B20 CoSi (P2₁3), +3% shear, axes [001] and [110] by MACE-MPA-0+D3(BJ) (machine-learned potential) => lowest zone-centre optic mode frequency (negative when imaginary) 196.4 cm⁻¹
LiVO₂ (P4/mmm) by LAK (remark: not the ground state) => net spin moment 0.50 Bohr magnetons per atom
HgNbSeS₂, sheet by GGA-PBEsol => mean nearest-neighbour distance 2.334 angstrom, vertical distance between the top and bottom atoms 5.886 angstrom, unit cell dimension a 6.175 angstrom, unit-cell parameter b 6.525 angstrom, average nearest-neighbor distance at the 3-coordinate Nb site 2.297 angstrom
Sn₂OF₂ (C2/m) by rev-vdW-DF2 => volume per atom 18.7 A^3/atom [measured: volume = 18.87 Å³/atom (diffraction)]
Pb₄HfO₆ (R3̄c) by GGA-PBEsol (remark: doubtful: it includes the strain energy of another functional's geometry) => enthalpy of formation -1.69 eV/atom
TaNb5N6 (C2/m), +2% biaxial strain in the (001) plane, other dimensions held by GGA-PBEsol => DOS near EF (about ±0.4 eV) 0.406 states/eV per atom, avg. in-plane stress (+ = tension) 14.90 GPa
VN (P6₃mc) by GGA-PBEsol => volume per atom 10.4 A^3/atom [measured: VN (Fm-3m): volume = 8.77 Å³/atom (diffraction)]
Ge2SiN4 (P21/m) by DFT-LDA => hole eff. mass (directional harmonic avg.) 1.447 m_0
Li3Co4O4F3 (I4/mmm), +2% biaxial strain in the (001) plane by DFT-LDA => DOS near EF (about ±0.4 eV) 0.801 states/eV per atom, spin polarisation near the Fermi level -78.00 %, maximum local spin moment 2.572 μ_B
wurtzite ZnS (P6₃mc) by GLLB-SC => calculated minimum direct energy gap 3.548 eV [measured: band gap = 3.91 eV (2H, 2 K, gap at Gamma)]
B4 MgO, +3.6% shear, axes [11̄00] and [0001] by PBEsol+D3 => hole eff. mass (directional harmonic avg.) 0.834 m_0
CaMnF2I2 (R-3m), on the lattice of CaHgF2I2 by GGA-PBE => calculated band gap 1.74 eV
InGaSeTe (Cm) by optB88-vdW (remark: doubtful: it includes the strain energy of another functional's geometry) => enthalpy of formation -0.32 eV/atom
Hf₂ZrWC₄ (C2/m) by PET-OMat-S (machine-learned potential) (remark: without LO-TO splitting) => maximum zone-center phonon frequency (no LO-TO splitting) 686 cm⁻¹
CaZn₂P₂ (P3̄m1), uniaxial [0001] strain of -2% by WC => calculated minimum direct energy gap 0.829 eV
Hf₂Ni₂Sn (P4/mbm), uniaxial [100] strain of +0.75% by MS2 => calculated band gap 0.00 eV